Calculated properties

DD-r2SCANH gives the point defect S_Se^0 in ordered PbS0.75Se0.25 (space group Pmmm, no. 47) (32-atom cell) a computed largest spacing between adjacent energy levels near the Fermi level of 0.844 eV and a computed gap between the highest occupied and lowest unoccupied levels of 0.844 eV.
MACE-MPA-0 (machine-learned potential) gives ordered Ba1.5Sr0.5Sb2O7 (space group Amm2, no. 38) a VRH shear modulus G of 42.76 GPa, a Young's modulus E in the Hill approximation of 112.6 GPa, a highest Γ-point phonon frequency of the simulation cell of 712.0 cm^-1, an isotropic Poisson ratio (VRH) of 0.316, a longitudinal sound speed in the polycrystalline material of 5.207 km s⁻¹ and an aggregate shear-wave velocity VS of 2.699 km s⁻¹.
PBEsol predicts that a neutral Mg-on-Ca antisite in CaMgAu2 (space group P4/mmm) (32-atom cell) has a DOS near EF (about ±0.4 eV) of 0.381 states/eV per atom.
HSE06 predicts that Au3AgZn4 (space group R-3m) (remark: doubtful: it includes the strain energy of another functional's geometry) has a formation enthalpy of -0.22 eV per atom.
PBEsol predicts that Hf substituting for Zr in ZrTi4Co (space group P4/mmm) (1 in 4) has a unit-cell parameter a of 2.953 Å, a unit cell dimension c of 11.09 Å, an average bond length at the dopant site (12 nearest neighbors) of 3.014 Å and a change in average atomic volume of -0.164 %.
r2SCAN+D4 predicts that B1 calcium telluride has a cell volume per atom of 32.2 Å³ per atom. In experiments on it, the volume is 31.93 Å³/atom (diffraction).
r2SCAN+D3(BJ) predicts that HfS3 (space group P21/m) has a cell volume per atom of 20.2 Å³ per atom.
r²SCAN predicts that K2AgCuF6 (space group I4/mmm, no. 139) has a unit-cell parameter a of 5.882 Å and a unit cell dimension c of 8.318 Å.